Calculated properties

RbNaMgCdBi2 [Pmm2]; MACE-MPA-0 (machine-learned potential); VRH shear modulus G 7.52 GPa; E_Hill 19.60 GPa; Poisson's ratio from the Hill-averaged bulk and shear moduli 0.304; isotropic aggregate VP 2.248 km/s; shear sound speed (polycrystalline) 1.194 km/s; Debye characteristic temperature from elastic data 121.7 K
α-Al₄SiC₄, under uniaxial strain of +1% in the [0001] direction; r²SCAN; calculated smallest direct gap 2.149 eV; vs measured: unstrained Al4SiC4 (hexagonal wurtzite-type Al4SiC4, P63mc): smallest direct gap = 3.2 eV (phase modulated spectroscopic ellipsometry)
TiCoNi₂Ge₂ [P4mm, #99]; HSE; average DOS within approximately ±0.2 eV of the Fermi level 0.295 states/eV per atom; spin polarization near the Fermi level -26.33 %; largest on-site spin moment 2.315 μ_B
SiAs [Pnnm, #58], under an applied pressure of 8 GPa; MACE-MPA-0 (machine-learned potential); cell volume per atom 18.8 Å3/atom
Sc₂FeVO₆ [R3, #146], -1.6% isotropic strain within the (0001) plane; r²SCAN; a-axis lattice constant 5.112 Å; lattice parameter c 14.17 Å; mass density 4.548 g/cc; avg. NN distance rNN 1.970 Å; shortest O nearest-neighbour distance 1.947 Å; longest center-to-vertex distance in the O coordination polyhedron 2.184 Å
Ni₃P₂ [P4̄m2, #115], using the Rh₃P₂ cell parameters; r²SCAN; avg. NN distance rNN 2.277 Å; avg. 1NN shell distance (Ni site) 2.401 Å
Ti₈AgPdZn₂ [I4/mmm, #139], under uniaxial strain of +1% in the [001] direction; HISS; average DOS within approximately ±0.4 eV of the Fermi level 0.388 states/eV per atom
TaNi6Cd [P4/mmm]; r²SCAN; a-axis lattice constant 3.666 Å; lattice parameter c 7.299 Å; mass density 10.93 g/cc; avg. NN distance rNN 2.552 Å; shortest Ni nearest-neighbour distance 2.539 Å; longest center-to-vertex distance in the Ni coordination polyhedron 2.635 Å
HfMoSn₂Se₈ [C2/m, #12]; rev-vdW-DF2; calculated E_gap 0.00 eV
Sb₂STe₂ [Imm2, #44], using the Ga₂STe₂ cell parameters; r²SCAN; avg. NN distance rNN 2.713 Å; avg. 1NN shell distance (Sb site) 2.593 Å
Co₅Ni [Cmmm, #65]; r²SCAN; average DOS within approximately ±0.2 eV of the Fermi level 0.836 states/eV per atom; spin polarization near the Fermi level -68.72 %; largest on-site spin moment 1.976 μ_B
Nb₈Pd [Fmmm, #69]; HSE; cell volume per atom 17.4 Å3/atom
ZrTe₃Se [Ama2, #40]; HSE; lowest zone-center optical phonon frequency (negative if imaginary) 55.23 cm^-1
TaNbO5 [Pm], at 10 GPa; GW (G0W0 from PBE); calculated E_gap 3.88 eV
K₂CuC₂O₆ [Fdd2, #43], under an applied pressure of 3 GPa; HSE; calculated E_gap 3.94 eV
La2Ti2O7 [C2/m]; DD-r²SCANH; calculated smallest direct gap 6.806 eV; vs measured: La2Ti2O7 (P21): optical gap = 4.0 eV
Ni4Co2AuIn3 [Pm], +1.5% biaxial strain in the (001) plane; GGA-PBEsol; total magnetic moment per atom 0.40 μ_B/atom
LaPd₄Ag [F4̄3m, #216]; PET-OMat-S (machine-learned potential); isotropic aggregate VP 4.025 km/s; shear sound speed (polycrystalline) 1.944 km/s; Debye characteristic temperature from elastic data 244.7 K
Zr₂CrMnFe₂ [Cmcm, #63]; r²SCAN (remark: doubtful); calculated E_gap 0.00 eV
Sc5SeS4 [Immm], -1.5% uniaxial strain along [100]; r²SCAN; a-axis lattice constant 3.663 Å; unit cell dimension b 5.272 Å; lattice parameter c 18.75 Å; mass density 3.962 g/cc; avg. NN distance rNN 2.591 Å; shortest S nearest-neighbour distance 2.561 Å
Ti₂Sn₃S₆Se₄ [P3m1, #156]; rev-vdW-DF2; cell volume per atom 22.8 Å3/atom
ZrHf₂Al₄ [I4/mmm, #139]; r²SCAN; formation enthalpy -0.41 eV/atom
Ge8H26Al2N4 [P-1]; rVV10; VRH shear modulus G 5.44 GPa; E_Hill 13.66 GPa; Poisson's ratio from the Hill-averaged bulk and shear moduli 0.256
Sc₄ZrO [C2/c, #15], under uniaxial strain of +1.5% in the [100] direction; GGA-PBEsol; cell volume per atom 19.3 Å3/atom